First-principles data

NaHgPS4 [I-4], (100) surface, 9.5 Å film
functional: HISS
remark: doubtful: the cells may differ in a second way, such as a distortion that only some of them made, so their differences needn't come from the stated change
calculated smallest direct gap: 4.059 eV

NaBi2NbO6(010) surface [P21/c, monoclinic], d_slab = 12.1 Å
functional: DFT-HSE06
calculated smallest direct gap: 4.004 eV

Cs2GeF2Cl4(100) surface [I4/mmm, tetragonal], d_slab = 14.0 Å
functional: HSEsol+SOC
calculated smallest direct gap: 4.659 eV

InAl2P2As [I-4m2]
functional: HISS
calculated smallest direct gap: 2.825 eV
hole mass (harmonic mean over directions): 0.286 m_e

In3Ga3Se4Te2 [Cm, monoclinic]
functional: r2SCAN+D4
calculated smallest direct gap: 0.904 eV

SrLaAsS(11-20) surface [R3m, rhombohedral], d_slab = 8.6 Å
functional: DFT-HSE06
calculated smallest direct gap: 1.685 eV

Cd2HgS2Se(010) surface [Imm2, orthorhombic], d_slab = 8.4 Å
functional: mBEEF
calculated smallest direct gap: 1.401 eV

Bi2SeO6(110) surface [Ccce, orthorhombic], d_slab = 10.7 Å
functional: DFT-HSE06
calculated smallest direct gap: 4.107 eV

Rb2PdO2 [Immm, orthorhombic]
functional: GW (G0W0@r2SCAN)
calculated smallest direct gap: 3.473 eV

ordered Cd0.5Hg0.5Te(11-20) surface [P3m1, trigonal], d_slab = 6.9 Å
functional: DFT-HSE06
calculated smallest direct gap: 2.103 eV

ordered ZnS0.25Se0.75(010) surface [Cm, monoclinic], d_slab = 3.9 Å
functional: DFT-PBEsol
calculated smallest direct gap: 2.538 eV

Ca4N2ClI(11-20) surface [R-3m, rhombohedral], d_slab = 9.2 Å
functional: DFT-HSE06
calculated smallest direct gap: 1.901 eV

SrTiO3(010) surface [P21/m, monoclinic], d_slab = 3.8 Å
functional: DFT-HSE06
calculated smallest direct gap: 5.113 eV
expt.: bulk SrTiO3 (Pm-3m): smallest direct gap 3.85 eV (spectroscopic ellipsometry at room temperature)

Rb2BaSn2Se4(010) surface [C2/m, monoclinic], d_slab = 8.5 Å
functional: DFT-r2SCAN
calculated smallest direct gap: 1.553 eV

Cs2NbSeCl5 [I4mm, tetragonal]
functional: DFT-PBEsol
calculated smallest direct gap: 1.602 eV

Cd2ZnTe3 [C2, monoclinic]
functional: DFT-HSE06
calculated smallest direct gap: 1.650 eV

ZrSe2I2 [C2/m, monoclinic]
functional: DFT (LDA)
calculated smallest direct gap: 1.126 eV

Re2S3Se [P-1], sheet, 2 layers
functional: rev-vdW-DF2
calculated smallest direct gap: 1.171 eV

YWN3 [Ama2], (010) surface, 14.5 Å film
functional: DFT-HSE06
calculated smallest direct gap: 2.860 eV

ordered Sn0.2Ge0.8(101) surface [I41/a, tetragonal], 9.9 Å layer with hydrogen surface passivation
functional: rMS-RPBEl
calculated smallest direct gap: 1.337 eV

Si2GeSn [Ama2], (100) surface, 10.0 Å film, hydrogen-capped
functional: DFT-HSE06
calculated smallest direct gap: 1.392 eV

Cd2ZnSe3(11-20) surface [P3m1, trigonal], d_slab = 6.3 Å
functional: HISS
calculated smallest direct gap: 2.831 eV
expt.: bulk Cd2ZnSe3 (alloy, P63mc): band gap 1.99 eV (295 K, photoluminescence)

PbCd2SeTe2(010) surface [Cm, monoclinic], d_slab = 4.5 Å
functional: DFT-HSE06
calculated smallest direct gap: 2.598 eV

BeZn4S5(100) surface [I-4m2, tetragonal], d_slab = 7.4 Å
functional: DFT-r2SCAN
calculated smallest direct gap: 3.283 eV

ZrNbNO3 [P21], (100) surface, 10.0 Å film
functional: DFT-HSE06
calculated smallest direct gap: 3.909 eV

Rb3HCl2 [P-3m1]
functional: DFT-r2SCAN
calculated smallest direct gap: 4.227 eV

MgZrN2 [I41/amd, tetragonal]
functional: TM
calculated smallest direct gap: 0.642 eV

HgP2 [P43212, tetragonal]
functional: DFT-HSE06
calculated smallest direct gap: 2.018 eV

SrGeF6(110) surface [Fm-3m, cubic], d_slab = 14.9 Å
functional: DFT-PBEsol
calculated smallest direct gap: 4.772 eV

CdGa2HfO6(10-10) surface [P-3m1, trigonal], d_slab = 11.9 Å
functional: HSEsol
calculated smallest direct gap: 2.687 eV

Ca2SnSe4(010) surface [Pbam, orthorhombic], d_slab = 5.8 Å
functional: HSEsol
calculated smallest direct gap: 1.897 eV

YbF3, (010) film, about 10 Å thick
functional: N12
remark: 4f levels left out
calculated smallest direct gap: 7.249 eV